Q: What does MACE-MPA-0+D3(BJ) (machine-learned potential) give for wurtzite indium monophosphide in P6₃mc?
A: The arithmetic mean of the Voigt and Reuss shear moduli is 27.95 GPa, the E_VRH is 73.79 GPa, the C11 is 109.0 GPa, the C12 is 59.96 GPa, the C13 is 39.41 GPa and the C33 is 119.7 GPa.
Experiment gives InP (F-43m) a Young's modulus of 89 GPa. Experiment gives InP (zincblende, F-43m) a shear modulus of 36.5 GPa (isotropic polycrystal average).

Q: What does PET-OMat-S (machine-learned potential) give for Co4Mn2GaSi in P4/mmm (1 + 1 superlattice)?
A: The arithmetic mean of the Voigt and Reuss shear moduli is 100.4 GPa, the E_VRH is 258.4 GPa, the νH is 0.287, the vL (polycrystal) is 6.458 km s⁻¹, the S-wave velocity of the polycrystalline material is 3.530 km s⁻¹ and the θD^el is 520.4 K.

Q: What does PET-OMat-S (machine-learned potential) give for SrCaMgH6 in P3m1 (1 + 1 superlattice)?
A: The arithmetic mean of the Voigt and Reuss shear moduli is 32.74 GPa, the E_VRH is 79.91 GPa, the highest Gamma-point phonon wavenumber of the calculated cell is 1325 cm-1, the νH is 0.220, the vL (polycrystal) is 5.956 km s⁻¹ and the S-wave velocity of the polycrystalline material is 3.567 km s⁻¹.

Task: estimate the MACE-MPA-0 (machine-learned potential) result for Sr₂Sb₂O₄BrCl in Pm (periodic 1/1 multilayer).
Answer: arithmetic mean of the Voigt and Reuss shear moduli 18.81 GPa, E_VRH 47.93 GPa, highest Gamma-point phonon wavenumber of the calculated cell 602.8 cm-1, νH 0.274, vL (polycrystal) 3.686 km s⁻¹ and S-wave velocity of the polycrystalline material 2.057 km s⁻¹

Task: estimate the MACE-MPA-0 (machine-learned potential) result for MnFeNi4Si2 in P4/mmm.
Answer: arithmetic mean of the Voigt and Reuss shear moduli 69.23 GPa, E_VRH 184.5 GPa, C11 214.5 GPa, C12 147.0 GPa, C13 170.4 GPa and C33 279.6 GPa

Q: What does PET-OMat-S (machine-learned potential) give for manganese iron boride (MnFeB) in P4/nbm (periodic 2/2 multilayer)?
A: The arithmetic mean of the Voigt and Reuss shear moduli is 124.6 GPa, the E_VRH is 300.8 GPa, the νH is 0.208, the vL (polycrystal) is 6.675 km s⁻¹, the S-wave velocity of the polycrystalline material is 4.055 km s⁻¹ and the θD^el is 644.0 K.

Q: What does MACE-MPA-0 (machine-learned potential) give for Sr2FeCuO4 in Amm2 (1 + 1 superlattice)?
A: The arithmetic mean of the Voigt and Reuss shear moduli is 33.69 GPa, the E_VRH is 88.93 GPa, the highest Gamma-point phonon wavenumber of the calculated cell is 506.4 cm-1, the νH is 0.320, the vL (polycrystal) is 5.082 km s⁻¹ and the S-wave velocity of the polycrystalline material is 2.616 km s⁻¹.

Q: What does PBEsol give for KNaCu₂TeSe in P-3m1 (periodic 2/2 multilayer)?
A: The arithmetic mean of the Voigt and Reuss shear moduli is 21.14 GPa, the E_VRH is 53.39 GPa, the C11 is 107.9 GPa, the C12 is 47.39 GPa, the C13 is 14.44 GPa and the C33 is 35.41 GPa.

Task: estimate the PET-OMat-S (machine-learned potential) result for Ru2CuAl2 in I4mm.
Answer: arithmetic mean of the Voigt and Reuss shear moduli 77.21 GPa, E_VRH 202.1 GPa, C11 240.8 GPa, C12 149.3 GPa, C13 145.9 GPa and C33 224.0 GPa

Q: What does SevenNet-0 (machine-learned potential) give for intermetallic Hf₃Zr₃Ru₄Ir₂ in Pmma (periodic 2/2 multilayer)?
A: The arithmetic mean of the Voigt and Reuss shear moduli is 18.96 GPa, the E_VRH is 55.04 GPa, the νH is 0.452, the vL (polycrystal) is 4.133 km s⁻¹, the S-wave velocity of the polycrystalline material is 1.229 km s⁻¹ and the θD^el is 160.3 K.

Q: What does PET-OMat-S+D3(BJ) (machine-learned potential) give for ordered Cd₀.₅Hg₀.₅Te in P3m1 (periodic 2/2 multilayer)?
A: The arithmetic mean of the Voigt and Reuss shear moduli is 12.63 GPa, the E_VRH is 34.35 GPa, the νH is 0.360, the vL (polycrystal) is 2.924 km s⁻¹, the S-wave velocity of the polycrystalline material is 1.368 km s⁻¹ and the θD^el is 140.2 K.

Q: What does SevenNet-0 (machine-learned potential) give for yttrium carbide (Y₅C) in R-3m?
A: The arithmetic mean of the Voigt and Reuss shear moduli is 12.43 GPa, the E_VRH is 34.31 GPa, the C11 is 72.11 GPa, the C12 is 38.09 GPa, the C13 is 38.55 GPa and the C33 is 57.02 GPa.

Task: estimate the PET-OMAD-S (machine-learned potential) result for zirconium ruthenium silicide (ZrRu₂Si₂) in I4/mmm.
Answer: arithmetic mean of the Voigt and Reuss shear moduli 76.62 GPa, E_VRH 202.5 GPa, C11 287.4 GPa, C12 126.8 GPa, C13 146.7 GPa and C33 287.3 GPa

Task: estimate the PET-OMat-S (machine-learned potential) result for calcium cadmium phosphide (CaCdP) in C2/m.
Answer: arithmetic mean of the Voigt and Reuss shear moduli 25.63 GPa, E_VRH 65.51 GPa, highest Gamma-point phonon wavenumber of the calculated cell 259.4 cm-1, νH 0.278, vL (polycrystal) 4.500 km s⁻¹ and S-wave velocity of the polycrystalline material 2.494 km s⁻¹

Task: estimate the PET-OMat-S (machine-learned potential) result for MnCo3Ga4 in P4/mmm.
Answer: arithmetic mean of the Voigt and Reuss shear moduli 64.99 GPa, E_VRH 170.1 GPa, C11 234.9 GPa, C12 92.04 GPa, C13 127.9 GPa and C33 170.9 GPa

Task: estimate the PET-OMat-S (machine-learned potential) result for intermetallic Y₂PtAl in Amm2 (remark: doubtful: it relaxed to a cell whose proportions differ from the given one's by over 8%).
Answer: arithmetic mean of the Voigt and Reuss shear moduli 24.03 GPa, E_VRH 65.23 GPa, νH 0.357, vL (polycrystal) 3.933 km s⁻¹, S-wave velocity of the polycrystalline material 1.853 km s⁻¹ and θD^el 216.1 K

Q: What does PET-OMat-S (machine-learned potential) give for SrCaNi₂Sn₂Ge₄ in Amm2 (periodic 1/1 multilayer)?
A: The arithmetic mean of the Voigt and Reuss shear moduli is 26.37 GPa, the E_VRH is 70.15 GPa, the νH is 0.330, the vL (polycrystal) is 4.123 km s⁻¹, the S-wave velocity of the polycrystalline material is 2.076 km s⁻¹ and the θD^el is 251.3 K.

Q: What does PET-OMAD-S (machine-learned potential) give for intermetallic Ir₂In₃ in P-3m1?
A: The arithmetic mean of the Voigt and Reuss shear moduli is 51.57 GPa, the E_VRH is 137.9 GPa, the C11 is 207.8 GPa, the C12 is 114.6 GPa, the C13 is 92.65 GPa and the C33 is 254.9 GPa.

Q: What does PET-OMAD-S (machine-learned potential) give for Pb₄Cd₂Se₃S₃ in Pmmm (periodic 1/1 multilayer)?
A: The arithmetic mean of the Voigt and Reuss shear moduli is 21.48 GPa, the E_VRH is 57.36 GPa, the νH is 0.335, the vL (polycrystal) is 3.362 km s⁻¹, the S-wave velocity of the polycrystalline material is 1.674 km s⁻¹ and the θD^el is 191.2 K.

Q: What does PBEsol give for fluorite cerium(IV) oxide?
A: The arithmetic mean of the Voigt and Reuss shear moduli is 80.23 GPa, the E_VRH is 211.3 GPa, the C11 is 358.6 GPa, the C12 is 109.4 GPa, the C44 is 59.31 GPa and the νH is 0.317.
Experimentally, CeO2 (Fm-3m) has a shear modulus of 82.7 GPa (cubic fluorite, ceramic, ultrasonic shear sound speed and XRD density), a Young's modulus of 200 GPa (ceramic, 297 K), a C11 of 403 GPa (Brillouin scattering), a C12 of 105 GPa (fluorite, single crystal, 298 K), a C44 of 60 GPa (Brillouin scattering) and a Poisson's ratio of 0.311 (cubic).

Task: estimate the MACE-MPA-0 (machine-learned potential) result for tantalum vanadium silicide (TaVSi₄) in P4/mmm (periodic 1/1 multilayer).
Answer: arithmetic mean of the Voigt and Reuss shear moduli 110.2 GPa, E_VRH 280.0 GPa and νH 0.271

Task: estimate the PET-OMat-S (machine-learned potential) result for intermetallic Fe₂RuRhPt₂ in P4mm (periodic 1/1 multilayer) (remark: not the ground state).
Answer: arithmetic mean of the Voigt and Reuss shear moduli 141.0 GPa, E_VRH 341.7 GPa, νH 0.212, vL (polycrystal) 5.120 km s⁻¹, S-wave velocity of the polycrystalline material 3.096 km s⁻¹ and θD^el 430.3 K

Task: estimate the PET-OMat-S (machine-learned potential) result for SrCaPd2Ga in P2 (2 + 2 superlattice).
Answer: arithmetic mean of the Voigt and Reuss shear moduli 21.01 GPa, E_VRH 55.57 GPa, νH 0.322, vL (polycrystal) 3.719 km s⁻¹, S-wave velocity of the polycrystalline material 1.905 km s⁻¹ and θD^el 221.7 K

Q: What does MACE-MPA-0 (machine-learned potential) give for intermetallic Zr₂CuRh in Cmmm (periodic 1/1 multilayer)?
A: The arithmetic mean of the Voigt and Reuss shear moduli is 30.97 GPa, the E_VRH is 85.81 GPa, the νH is 0.386, the vL (polycrystal) is 4.507 km s⁻¹, the S-wave velocity of the polycrystalline material is 1.945 km s⁻¹ and the θD^el is 251.1 K.

Task: estimate the SevenNet-0 (machine-learned potential) result for niobium zirconium titanium silicide (Nb₂ZrTiSi₄) in Pm.
Answer: arithmetic mean of the Voigt and Reuss shear moduli 57.16 GPa, E_VRH 151.8 GPa, highest Gamma-point phonon wavenumber of the calculated cell 371.7 cm-1, νH 0.328, vL (polycrystal) 6.262 km s⁻¹ and S-wave velocity of the polycrystalline material 3.170 km s⁻¹

Q: What does LDA+U give for Cs2MnCdBr6 in P-6m2 (2 + 2 superlattice) (remark: not the ground state)?
A: The arithmetic mean of the Voigt and Reuss shear moduli is 5.53 GPa, the E_VRH is 15.24 GPa, the maximum atom-resolved spin moment is 4.602 Bohr magnetons and the νH is 0.377.

Task: estimate the PET-MAD-S 1.6 (machine-learned potential) result for barium gallium silicide (BaGa₃Si) in I4mm.
Answer: arithmetic mean of the Voigt and Reuss shear moduli 26.91 GPa, E_VRH 68.96 GPa, C11 71.18 GPa, C12 52.67 GPa, C13 33.69 GPa and C33 90.73 GPa

Q: What does PET-OMAD-S (machine-learned potential) give for intermetallic VWIr₄ in P2/m (periodic 1/1 multilayer)?
A: The arithmetic mean of the Voigt and Reuss shear moduli is 132.5 GPa, the E_VRH is 348.6 GPa, the νH is 0.316, the vL (polycrystal) is 4.988 km s⁻¹, the S-wave velocity of the polycrystalline material is 2.589 km s⁻¹ and the θD^el is 357.5 K.

Q: What does SevenNet-l3i5 (machine-learned potential) give for Fe₂Pt₂NiAuCu₂ in P-4m2 (periodic 1/1 multilayer)?
A: The arithmetic mean of the Voigt and Reuss shear moduli is 49.43 GPa, the E_VRH is 134.7 GPa, the νH is 0.362, the vL (polycrystal) is 4.134 km s⁻¹, the S-wave velocity of the polycrystalline material is 1.921 km s⁻¹ and the θD^el is 269.1 K.

Q: What does PET-OMat-S+D3(BJ) (machine-learned potential) give for Tl₂Al₂P₂SbAs in Pmm2 (periodic 1/1 multilayer)?
A: The arithmetic mean of the Voigt and Reuss shear moduli is 27.02 GPa, the E_VRH is 70.00 GPa, the highest Gamma-point phonon wavenumber of the calculated cell is 381.7 cm-1, the νH is 0.295, the vL (polycrystal) is 4.064 km s⁻¹ and the S-wave velocity of the polycrystalline material is 2.190 km s⁻¹.

Task: estimate the MACE-MPA-0 (machine-learned potential) result for CaNiPdGeSi in Pma2 (periodic 2/2 multilayer).
Answer: arithmetic mean of the Voigt and Reuss shear moduli 30.87 GPa, E_VRH 83.40 GPa, νH 0.351, vL (polycrystal) 4.779 km s⁻¹, S-wave velocity of the polycrystalline material 2.291 km s⁻¹ and θD^el 296.7 K

Q: What does r2SCAN give for SrMgCoGa2 in P4/mmm (remark: doubtful)?
A: The arithmetic mean of the Voigt and Reuss shear moduli is 36.73 GPa, the E_VRH is 92.21 GPa, the C11 is 183.1 GPa, the C12 is 9.93 GPa, the C13 is 7.18 GPa and the C33 is 152.7 GPa.